TaMoCSi [R3m], +1.6% isotropic strain within the (0001) plane | MS2 | calculated VBM–CBM gap: 0.0 eV
β-tin Si [I41/amd] | GFN1-xTB (tight binding) | volume: 17 Å^3/atom [experiment: Si (Fd-3m): volume = 20.02 Å³/atom (298 K, diffraction)]
Tb2BiO2 [I4/mmm], -1.5% biaxial strain in the (100) plane | PET-OMat-S (machine-learned potential) | volume: 20 Å^3/atom
ZrSSe, two-dimensional structure, keeping the SnSSe lattice | HSE06@PBE (remark: doubtful) | CBM depth below vacuum: 4.7 eV